DFT results

## ordered WS1.5Se0.5, nanosheet, +4% uniaxial strain along a shortest lattice vector
HSE06 hybrid DFT results
calculated energy gap: 1.97 eV

## CdCo3O4 [Cm, monoclinic]
DFT (PBEsol) results
remark: not the ground state
net magnetization: 1.12 μ_B/atom

## ordered Hg0.5Mg0.5Se0.5Te0.5 [Pmm2, orthorhombic]
DFT (PBEsol) results
crystal density: 5.852 g/cm3
mean NN distance: 2.662 Å
cell length a: 4.451 Å
b-axis lattice constant: 4.472 Å
length of lattice vector c: 6.151 Å
average distance from the Mg site to its 4 nearest neighbors: 2.681 Å

## Mg2ScV [Pmmm], spins alternating (100) planes
DFT (PBE) results
cell length a: 4.600 Å
b-axis lattice constant: 3.615 Å
length of lattice vector c: 4.966 Å
crystal density: 2.906 g/cm3
mean NN distance: 2.925 Å

## ordered W0.25Mo0.75N [C2/m, monoclinic], +2.25% shear strain between [100] and [010]
r2SCAN meta-GGA results
mean NN distance: 2.148 Å
minimum first-shell distance around Mo: 2.146 Å
longest Mo bond length in the first coordination shell: 2.220 Å

## Co2Pd [P-3m1, trigonal], +0.75% uniaxial strain along [0001]
DFT-LDA results
net magnetization: 1.24 μ_B/atom

## Sc4AlGaN6 [C2/m]
r2SCAN meta-GGA results
volume: 10.6 A^3/atom

## ordered TiSi0.5Ge0.5 [Pmmm, orthorhombic], -0.8% uniaxial strain along [100]
r2SCAN meta-GGA results
average DOS within approximately ±0.2 eV of the Fermi level: 0.522 states/eV per atom

## Eu3Ni2In7 [Cmmm]
PBE+U results
net magnetization: 1.78 μ_B/atom

## BiSbTe2 [P3m1, trigonal]
PBE+D3(BJ) results
lowest optical-branch frequency at the BZ center (negative for an imaginary mode): 21.77 1/cm

## Cs2BaTiS4 [P-3m1]
RPBE results
net magnetization: 0.08 μ_B/atom

## Hf2ZrNbSe8 [P-3m1, trigonal], on the lattice of Hf2ZrNbS8
DFT (PBE) results
average DOS within approximately ±0.4 eV of the Fermi level: 0.285 states/eV per atom

## ordered Na0.5Li0.5TaO3 [R32, rhombohedral], +3% uniaxial strain along [1-100]
PET-OMat-S (machine-learned potential) results
energy difference ΔE with respect to the unstrained lattice: 6.745 meV per atom
uniaxial stress (tension positive): 6.139 GPa

## Sn2Pb5Si [R3m, rhombohedral]
r2SCAN meta-GGA results
ΔH_f: 0.22 eV/atom

## SnCdSe2 [P4/mmm], +1.2% uniaxial strain along [001]
DFT (PBE) results
average DOS within approximately ±0.2 eV of the Fermi level: 0.203 states/eV per atom
energy difference ΔE with respect to the unstrained lattice: 1.098 meV per atom
uniaxial stress (tension positive): 1.120 GPa

## CuAlO2 [P4/mmm, tetragonal]
vdW-DF-cx results
volume: 10.5 A^3/atom
experiment: CuAlO2 (R-3m): volume = 10.04 Å³/atom (diffraction)

## GaScAl2O6 [Pmma, orthorhombic], Pmma order with 33% unlike pairs
DFT-LDA results
remark: doubtful: it includes the strain energy of another functional's geometry
ΔH_f: -3.10 eV/atom

## CuZnO2 [P3m1, trigonal]
DFT (PBE) results
DOS at E_F: 0.703 states/eV per atom
DOS spin polarization near E_F: -39.12 %
maximum local spin moment: 0.431 Bohr magnetons

## KGaF4 [I-4m2, tetragonal]
r2SCAN meta-GGA results
volume: 15.6 A^3/atom
experiment: KGaF4 (Pnma): volume = 14.56 Å³/atom (diffraction)

## ordered Ge0.625Si0.375 [R3m, rhombohedral], +2.25% uniaxial strain along [0001]
SevenNet-0 (machine-learned potential) results
volume: 22.4 A^3/atom

## RhCoAl2 [P4/mmm]
r2SCAN meta-GGA results
remark: without LO-TO splitting
maximum zone-center phonon frequency (no LO-TO splitting): 433 1/cm

## MnFe2Pt3 [P4/mmm]
WC results
remark: doubtful: it includes the strain energy of another functional's geometry
ΔH_f: -0.18 eV/atom

## TiPt4Te6Se4 [P3m1, trigonal], +2.4% biaxial strain in the (0001) plane
rev-vdW-DF2 results
volume: 24.1 A^3/atom

## Bi2Te3 [C2/c, monoclinic]
DFT (PBEsol) results
average distance from the Bi site to its 6 nearest neighbors: 3.202 Å

## Al7CCl12 [R-3, rhombohedral], on the lattice of Ga7CCl12
DFT (PBE) results
mean NN distance: 2.338 Å
average distance from the Al site to its 6 nearest neighbors: 2.507 Å

## marcasite-type RuP2 [Pnnm]
DFT-LDA results
volume: 14.2 A^3/atom
experiment: volume = 14.42 Å³/atom (diffraction)

## Mn2Ag2F7 [Imma]
r2SCAN meta-GGA results
maximum local spin moment: 4.450 Bohr magnetons

## WSSe, nanosheet
DFT (PBEsol) results
remark: doubtful
average electron effective mass: 0.42 m0

## Hf5NbC6 [C2/m, monoclinic], -1.2% biaxial strain in the (001) plane
r2SCAN meta-GGA results
average DOS within approximately ±0.4 eV of the Fermi level: 0.164 states/eV per atom
energy difference ΔE with respect to the unstrained lattice: 6.849 meV per atom
mean in-plane normal stress in the tension-positive convention: -7.503 GPa

## rutile-type ZrO2
rSCAN results
remark: doubtful: it includes the strain energy of another functional's geometry
energy per atom referenced to the P42/nmc structure: 36.05 meV per atom

## AuAgCd2 [Pmm2, orthorhombic]
MACE-MPA-0 (machine-learned potential) results
volume: 19.5 A^3/atom
experiment: AuAgCd2 (Fm-3m): volume = 18.35 Å³/atom (diffraction)

## BaPbSn2O6 [P4/mmm, tetragonal]
DFT (PBEsol) results
K_0: 156 GPa